ordered Ga0.5Al0.5Sb in Pmc21; HSE06@PBE; calculated minimum direct energy gap 0.952 eV
B1 cadmium oxide, (001) surface, 18.8 Å film; LDA; density of states N(E) averaged over approximately E_F ± 0.2 eV 0.215 states/eV per atom
ZnCd2MgS2O2 in Amm2; PBE; lattice parameter a 3.811 Å; b-axis length 8.786 Å; lattice constant c 9.359 Å
lithium fluoride, Pd_Li, 1 in 27; r²SCAN; net spin magnetic moment per cell 1 μB; maximum spin magnetic moment on a single atom 0.775 μB
ordered Sb2Se1.5Te1.5 in P-1, neutral Te_Sb (next to 2 Se and 4 Te), 30-atom cell; PBEsol; calculated gap between the highest occupied and lowest unoccupied levels 0.000 eV
Sn2TiS6 in C2/m; PET-MAD-S 1.6+D3(BJ) (machine-learned potential); bulk modulus K 38 GPa
ordered Mg0.5Zn0.5O in Cm, neutral Va_Mg, under -2% of biaxial strain in the (10-10) plane, 32-atom cell, from the pure elements; SevenNet-0 (machine-learned potential); formation energy 7.8 eV
CrB-type nickel monoboride, (001) surface, 5.9 Å film; PBEsol; density of states N(E) averaged over approximately E_F ± 0.2 eV 0.330 states/eV per atom
ordered Ga0.5Al0.5N in Pmc21, (010) surface, 16.3 Å film; PBE; valence band maximum below the vacuum level 5.8 eV
rock-salt ScN in Fm-3m, (001) surface, 4.5 Å film; revPBE; valence band maximum below the vacuum level 3.2 eV
ScInAlN3 in P-3m1, O substituting for N (next to 6 In), 1 in 24; r²SCAN (remark: doubtful); net spin magnetic moment per cell 0.054 μB; maximum spin magnetic moment on a single atom 0.005 μB
CuPt-ordered In0.5Ga0.5Sb, (11-20) surface, 6.8 Å film; PBE; calculated minimum direct energy gap 0.454 eV; vs experimental value: bulk In0.5Ga0.5Sb (alloy, F-43m): band gap = 0.43 eV
SnVSe4 in P2/m; PBE+D3(BJ); mean layer spacing 5.681 Å
Ta2Sn2Se7S, sheet; PBEsol; density of states N(E) averaged over approximately E_F ± 0.4 eV 0.342 states/eV per atom; mixing energy relative to isostructural TaSnS4 and TaSnSe4 sheets -4.327 meV/atom
gold, neutral C_i, 27-atom cell; PBEsol; max. displacement of host atoms 0.097 Å
CdGeCl6, sheet; r²SCAN; m_e* 4.53 m₀
WTiGe2Si2 in F222, (110) surface, 4.1 Å film; PBE; density of states N(E) averaged over approximately E_F ± 0.2 eV 0.548 states/eV per atom
hexagonal close-packed yttrium, (10-10) surface, 12.5 Å film; r²SCAN (remark: doubtful: it includes the strain energy of another functional's geometry); surface formation energy 1.0 J m⁻²
rock-salt strontium oxide, (001) surface, 7.8 Å film; HSE06; calculated bandgap energy 3.3 eV; vs experimental value: bulk SrO (Fm-3m): band gap = 5.7 eV
Cd3SSeTe in Imm2, (010) surface, 6.6 Å film; PBE; surface formation energy 0.3 J m⁻²
ordered Ga0.2Al0.8Sb in Imm2; HSE06@PBE; calculated minimum direct energy gap 1.697 eV; vs experimental value: Ga0.2Al0.8Sb (alloy, F-43m): band gap = 1.49 eV (300 K, cast ingot, p-type 8.6e17 to 2.8e18 cm-3, optical)
m-zirconia, Hf_Zr, 1 in 8; HSE06@PBE; calculated maximum gap around the Fermi energy 5.575 eV; calculated gap between the highest occupied and lowest unoccupied levels 5.575 eV; vs experimental value: undoped ZrO2 (P21/c): band gap = 5.5 eV
zircon erbium orthovanadate; PBE; maximum spin magnetic moment on a single atom 2.872 μB
KH3F4 in R-3c, neutral Va_F (next to 3 H), 32-atom cell, from the pure elements; PBE; formation energy 6.2 eV